Simulation summary

formula; symmetry; case; theory; result; experiment
Pb3Hg2Se5; C2/m; -; DFT-r2SCAN; mean atomic volume 27.1 Å3/atom; -
RbFe2S3; Cmcm; +0.8% uniaxial strain along [100]; DFT-PBE; "a 9.251 Å; cell length b 11.52 Å; cell length c 5.171 Å; calculated density 3.535 g/cm^3; mean nearest-neighbour (NN) spacing 2.361 Å; shortest center-to-vertex distance in the S coordination polyhedron 2.134 Å"; RbFe2S3 (Cmcm): a = 9.22, b = 11.243, c = 5.445 Å (diffraction, on the paper's own axes)
monoclinic Sc3Ga2AlN6; Cm; under 8 GPa; DFT-PBEsol; theoretical min. direct gap 2.072 eV; -
orthorhombic lead palladium oxide; Imma; -; DFT-PBEsol; "a 5.446 Å; cell length b 9.470 Å; cell length c 4.627 Å; calculated density 9.620 g/cm^3; mean nearest-neighbour (NN) spacing 2.108 Å"; a = 5.463, b = 9.46, c = 4.66 Å (diffraction, on the paper's own axes)
hexagonal ordered Ta0.5Nb0.5C; P-6m2; +3% [11-20]/[1-100] shear strain; PET-OMat-S (machine-learned potential); "energy difference ΔE with respect to the unstrained lattice 4.010 meV/atom; shearing stress 3.768 GPa"; -
InAlSb2; P-4m2; -; GW (G₀W₀@LDA); theoretical min. direct gap 0.975 eV; -
orthorhombic Ba3ZrTi2O9; Pmm2; under 10 GPa; DFT-r2SCAN; theoretical bandgap 2.58 eV; -
stishovite (silica); P42/mnm; -; DFT (LDA); mean atomic volume 7.7 Å3/atom; volume 7.75 Å³/atom (diffraction)
orthorhombic ordered Mg0.75Zn0.25O; Imm2; [100] axis strained uniaxially by +2%; HSE06@PBE; theoretical bandgap 4.06 eV; -
orthorhombic Fe2MnNi5; Pmmm; -; DFT-PBE; net spin moment 1.53 μ_B/atom; -
SnGeCS; R3m; -; DFT-PBEsol; mean atomic volume 18.9 Å3/atom; -
TaIrCo2; P4/mmm; -; DFT-r2SCAN; "density of states within about 0.2 eV of the Fermi energy 0.627 states/eV per atom; average vF 3.462 10⁵ m/s"; -